In2SeS in P-6m2 was studied in PBE+D3(BJ), where its mean electron effective mass equals 0.09 m_e.

Within rSCAN, a two-dimensional crystal of SnMoS2Se2 is found to have a work function of 5.77 eV.

orthorhombic GeSi2O6 in C222, orthorhombic was studied in HSEsol, where its calculated band gap equals 6.34 eV.

Within PBEsol, orthorhombic In2Ga2P3Sb in Cmm2, orthorhombic (atomic ordering with Imm2 symmetry) is found to have an energy relative to the Amm2 order of -2.478 meV/atom.

TiAl2 in I41/amd (at 4 GPa) was studied in EAM (force field), where its volume equals 16.3 Å³/atom. As measured, TiAl2 (Cmmm) at ambient pressure has a volume of 16.09 Å³/atom (diffraction).

Within AM05, rock salt TiN in Fm-3m, cubic (+1.5% equibiaxial strain in (001)) is found to have a volume of 9.6 Å³/atom. Measurements on unstrained TiN (Fm-3m) find a volume of 9.51 Å³/atom (diffraction).

Within PET-MAD-S 1.6 (machine-learned potential), cubic Si4Ge3C in P-43m, cubic is found to have a formation energy of 0.18 eV/atom.

SrPtSb in P-6m2 (+1.5% biaxial strain in the (0001) plane, other dimensions held) was studied in PBEsol (remark: without LO-TO splitting), where its highest zone-center phonon frequency equals 174 cm-1.